When InAlO3 (C2/m) is calculated with MACE-MPA-0 (machine-learned potential) (remark: without LO-TO splitting), the highest optical phonon frequency at Γ is 741 cm^-1.

We ran PET-OMat-S (machine-learned potential) on InGaPSb (Cm) (-1.6% uniaxial deformation along [001]) and found that its mean atomic volume is 27.9 Å³ per atom.

We ran RPBE on Na2PO8Cl (P3) (+1.5% uniaxial deformation along [0001]) (remark: doubtful: it relaxed to a cell whose proportions differ from the given one's by over 8%) and found that its mean atomic volume is 23.9 Å³ per atom.

When Fe4Co3Pt (Cmmm) is calculated with DFT (LDA), the magnetic moment per atom is 2.11 μB/atom.

When Ga2SeS (P-6m2) is calculated with PBE+D3(BJ), the lattice parameter along the a axis is 3.696 Å, the unit cell dimension c is 15.67 Å, the density is 4.486 g/cm3 and the average nearest-neighbor distance is 2.417 Å.

When In3Ga5Sb8 (Pm) is calculated with PET-OMAD-S (machine-learned potential), the mean atomic volume is 30.8 Å³ per atom.

We ran MACE-MPA-0+D3(BJ) (machine-learned potential) on W4S7Se (P3m1) and found that its mean atomic volume is 18.2 Å³ per atom.

When Cu3PS2Se2 (C2) (+4.5% shear strain between [100] and [010]) is calculated with DFT-PBEsol (remark: without LO-TO splitting), the highest optical phonon frequency at Γ is 435 cm^-1.

When MoCo9 (P-6m2) is calculated with DFT-PBEsol, the DOS near E_F (about ±0.2 eV) is 0.938 states/eV per atom, the spin polarization near the Fermi level is -41.04 % and the maximum local spin moment is 1.665 μB.

We ran DFT-PBEsol on Al3Nb3As8 (P-6) and found that its formation enthalpy is 0.04 eV per atom.

When In3GaP4 (Amm2) (+1.12% shear strain between [100] and [010]) is calculated with DFT-PBE, the calculated band-gap energy is 0.60 eV. Experimentally, In0.75Ga0.25P (P63mc) has a band gap of 1.6 eV (nanostructure, 10 K, photoluminescence assigned to band-to-band emission).

We ran DFT-HSE06 on TiVO4 (Imm2) and found that its maximum local spin moment is 0.814 μB.